trigonal MgCd3Zn2O6 (No. 156) / PBE (remark: doubtful: the gap is so narrow that the bands may be crossed or inverted) / calculated smallest direct gap 0.024 eV
BaSrHfSnO6 (F-43m) / HSE06@PBE / calculated smallest direct gap 5.930 eV
orthorhombic Sc6GaN7 (No. 71), +1% equibiaxial strain in (001) / PBEsol / calculated smallest direct gap 0.438 eV
trigonal CdZnTe2 (No. 156) / PBEsol / calculated smallest direct gap 0.711 eV
trigonal HfSSe (No. 156) / LDA / calculated smallest direct gap 1.426 eV
Pb2SSe (R-3m), -1% uniaxial strain along [1-100] / HSE06 / calculated smallest direct gap 0.940 eV [experimental value: unstrained PbS0.5Se0.5 (alloy, Fm-3m): band gap = 0.33 eV (300 K)]
hexagonal CdS, +1.5% biaxial (0001) strain at constant perpendicular cell length / HSE06 / calculated smallest direct gap 2.066 eV [experimental value: unstrained CdS (hexagonal, P63mc): band gap = 2.42 eV]
GeSi3 (C2) / GFN1-xTB (tight binding) (remark: doubtful: the gap is so narrow that the bands may be crossed or inverted) / calculated smallest direct gap 0.443 eV
Sr2SeSO2 (Cc), +1% biaxial strain in the (001) plane / HSE06@PBE / calculated smallest direct gap 2.400 eV
InAl6PAs6 (Imm2), on the lattice of GaAl6PAs6 / r2SCAN / calculated smallest direct gap 1.585 eV
LaHfNO2 (Pmma) / PW91 / calculated smallest direct gap 1.335 eV [experimental value: LaHfNO2 (Pnma): band gap = 3.35 eV]
rhombohedral PbBi2SnO6 (No. 146) / PBE0@PBE / calculated smallest direct gap 4.052 eV